First-principles data

* YVO4 in I41/amd: HSEsol a-axis lattice constant 7.066 Å, lattice parameter c 6.214 Å; vs experiment: a = 7.118, c = 6.289 Å (zircon, 293 K, diffraction)
* lanthanum tritelluride (LaTe3) in Cmcm, #63: r²SCAN a-axis lattice constant 4.451 Å, b-axis lattice constant 27.229 Å, lattice parameter c 4.405 Å; vs experiment: a = 4.404, c = 4.421 Å (single crystal, synchrotron X-ray diffraction, on the paper's own axes)
* Ba2V4Te3O18 in C2/c, #15: PBEsol a-axis lattice constant 20.011 Å, b-axis lattice constant 5.579 Å, lattice parameter c 14.647 Å, β angle 99.16 degrees
* hexagonal lanthanum oxysulfide: revPBE+D3 average volume per atom 19.4 A^3/atom; vs experiment: volume 19.70 Å³/atom (diffraction)
* alpha-bismuth tantalate: r²SCAN a-axis lattice constant 5.659 Å, b-axis lattice constant 11.803 Å; vs experiment: a = 5.638, b = 11.773, c = 4.961 Å (diffraction, on the paper's own axes)
* rock-salt YbS in Fm-3m: PBE+D3 bulk modulus 69 GPa; vs experiment: bulk modulus 74 GPa
* LuIr2 in Fd-3m, #227: BLYP average volume per atom 18.5 A^3/atom; vs experiment: volume 17.25 Å³/atom (diffraction)
* geversite (platinum diantimonide): BLYP shear modulus of a randomly oriented polycrystal 45.4 GPa, E (polycrystalline average) 115 GPa, Poisson's ratio of a randomly oriented polycrystal 0.264, second-order elastic constant C11 168 GPa, second-order elastic constant C12 37.5 GPa, second-order elastic constant C13 37.5 GPa; vs experiment: C11 260 GPa (pyrite, single crystal, 298 K, ultrasonic pulse-echo), C12 68 GPa (pyrite, single crystal, 298 K, ultrasonic pulse-echo)
* YAg in Pm-3m, #221: HSE06 a-axis lattice constant 3.643 Å; vs experiment: a = 3.62 Å (CsCl type, 298 K)
* chalcopyrite silver indium telluride: MS2 a-axis lattice constant 6.446 Å, lattice parameter c 12.767 Å; vs experiment: a = 6.44, c = 12.634 Å (experiment)
* Bi4Si3O12 in I-43d: PBE computed direct band gap 4.01 eV; vs experiment: optical gap 4.35 eV (single crystal, transmission cut-off wavelength)
* zinc-blende boron phosphide: r2SCAN+D3 heat of formation -0.51 eV per atom; vs experiment: formation enthalpy -27.6 kcal/mol, or -0.598 eV/atom (cubic, 298 K)